RhAuF₄ (Cmmm) / optB88-vdW (remark: doubtful: it relaxed to a cell whose proportions differ from the given one's by over 8%; without LO-TO splitting) / highest Γ-point phonon frequency: 492 1/cm
PdScMg₂ (F4̄3m) / HSE06 hybrid DFT (remark: without LO-TO splitting) / highest Γ-point phonon frequency: 290 1/cm
zinc-blende BeSe (F4̄3m) / rev-vdW-DF2 (remark: without LO-TO splitting) / highest Γ-point phonon frequency: 496 1/cm; vs lab value: BeSe (F-43m): highest zone-centre phonon 501 cm⁻¹ (film, Raman scattering)
C15 Cr₂Nb, ε_[001] = -1.6%, uniaxial / DFT (PBEsol) (remark: without LO-TO splitting) / highest Γ-point phonon frequency: 418 1/cm
orthorhombic CsPbBr3 (Pnma), -2.4% uniaxial strain along [100] / DFT (PBEsol) (remark: without LO-TO splitting) / highest Γ-point phonon frequency: 146 1/cm
Cu₂ScInO₂Te₂ (P4mm) / r2SCAN meta-GGA (remark: without LO-TO splitting) / highest Γ-point phonon frequency: 498 1/cm
HfCo2Au (P4/mmm) / BEEF-vdW (remark: without LO-TO splitting) / highest Γ-point phonon frequency: 236 1/cm
CoFeSi₂ (P4/mmm) / HSE06 hybrid DFT (remark: without LO-TO splitting) / highest Γ-point phonon frequency: 372 1/cm
β-Sn₃N₄ (P6₃/m) / PET-MAD-S 1.6 (machine-learned potential) (remark: without LO-TO splitting) / highest Γ-point phonon frequency: 755 1/cm
PbSrF₆ (R3̄) / r2SCAN meta-GGA (remark: without LO-TO splitting) / highest Γ-point phonon frequency: 550 1/cm
BaSrNI (P6̄m2) / PET-OMat-S (machine-learned potential) (remark: without LO-TO splitting) / highest Γ-point phonon frequency: 376 1/cm
SnIn₂Au₂Sb (R3m) / r2SCAN meta-GGA (remark: without LO-TO splitting) / highest Γ-point phonon frequency: 130 1/cm
SrIr2As2 (I4/mmm) / vdW-DF3-opt2 (remark: without LO-TO splitting) / highest Γ-point phonon frequency: 258 1/cm
Sc₃PS₂ (Immm) / r2SCAN meta-GGA (remark: without LO-TO splitting) / highest Γ-point phonon frequency: 361 1/cm
Ga₅InN₅Sb (P3m1) / DFT (PBEsol) (remark: without LO-TO splitting) / highest Γ-point phonon frequency: 714 1/cm
Al₅P₂As₃ (I4̄m2) / r2SCAN meta-GGA (remark: without LO-TO splitting) / highest Γ-point phonon frequency: 451 1/cm